Calculated properties

1. CSi3 in P-4m2, no. 115: GFN1-xTB (tight binding) cell volume per atom 16.0 Å^3/atom
2. Sc2InN3 in P4/mmm, no. 123, +4.5% uniaxial strain along [001]: r2SCAN cell volume per atom 12.1 Å^3/atom
3. K2SeBr6 in Fm-3m, +1.5% biaxial strain in the (001) plane: PBEsol cell volume per atom 31.2 Å^3/atom [expt.: unstrained K2SeBr6 (Fm-3m): volume 30.91 Å³/atom (diffraction)]
4. In4Al3P3As4 in R3m, no. 160, +0.5% biaxial strain in the (0001) plane: PBEsol cell volume per atom 24.9 Å^3/atom
5. ordered Na0.5Li0.5NbO3 in R3, no. 146, -0.8% uniaxial strain along [0001]: PBEsol cell volume per atom 11.3 Å^3/atom
6. TaNbAsBi in Imm2, no. 44, at 7.5 GPa: PBE cell volume per atom 19.4 Å^3/atom
7. lanthanum yttrium oxide in P3m1, no. 156: SevenNet-l3i5 (machine-learned potential) cell volume per atom 15.3 Å^3/atom
8. B2NP in P-3m1, no. 164: rVV10 cell volume per atom 11.0 Å^3/atom